DFT results

Calculations on an ultrathin sheet of MoS2 with DFT-PBE yield an electron affinity of 4.25 eV.
Calculations on Cu7InO4 (space group P2/m) (-1.5% uniaxial strain parallel to [001]) with DFT-PBE yield a lattice constant a of 4.462 Å, a b-axis length of 5.969 Å, a c of 6.731 Å, a calculated density of 5.856 g/cm3, an avg. NN distance r_NN of 1.917 Å and a smallest first-neighbour distance of indium of 2.473 Å.
Experiment gives AlN (P63mc) a volume of 10.43 Å³/atom (diffraction). Calculations on layered hexagonal AlN (initially P63/mmc) with MACE-MPA-0 (machine-learned potential) yield a V/N of 9.9 Å³/atom.
With SevenNet-l3i5 (machine-learned potential), we obtain for Heusler FeCo2Ge (space group Fm-3m) a V/N of 11.8 Å³/atom.
With DFT-PBEsol, we obtain for InAl3O6 (space group R3) a hole eff. mass (directional harmonic avg.) of 2.109 m₀.
Calculations on Ru8N5 (space group P4/mmm) with MS2 yield a density of electronic states g(E) within roughly 0.4 eV on either side of the Fermi level of 1.103 states/eV per atom.
With DFT (LDA), we obtain for AlMn (space group Pm-3m) (+4.5% shear, axes [110] and [001]) a magnetic moment of 0.89 μB per atom.
Calculations on Al3Pt2CoTa3 (space group P-62c) with DFT-PBE yield a magnetic moment of 0.00 μB per atom.